Computed values

With DFT-HSE06, we obtain for chalcopyrite ZnGeAs2 (I-42d) (-2% uniaxial strain along [100]) a volume of 22.6 Å³ per atom. Experimentally, unstrained ZnGeAs2 (I-42d) has a volume of 22.40 Å³/atom (diffraction).
Calculations on SnTi3C (Pm-3m) with DFT-r2SCAN yield a volume of 15.1 Å³ per atom.
With PET-MAD-S 1.6 (machine-learned potential), we obtain for In2Ni3Ge (P6/mmm) (-0.8% biaxial strain in the (11-20) plane) a volume of 15.9 Å³ per atom.
With DFT (LDA), we obtain for Bi2O2Se (bismuth oxyselenide) (I4/mmm) (at 2.5 GPa) a volume of 17.2 Å³ per atom. In experiments on Bi2O2Se (I4/mmm) at ambient pressure, the volume is 18.49 Å³/atom (diffraction).
Calculations on Zn5S4Se (Cm) with SevenNet-0 (machine-learned potential) yield a volume of 20.9 Å³ per atom.
Calculations on PbRaSe2 (R-3m) with DFT-PBEsol yield a volume of 33.2 Å³ per atom.
With DFT-r2SCAN, we obtain for Zn2SnCdTe4 (C2/m) (+2% biaxial strain in the (010) plane) a volume of 27.1 Å³ per atom.
Calculations on ScBiSbInO6 (R3) (at 2 GPa) with DFT (LDA) yield a volume of 13.4 Å³ per atom.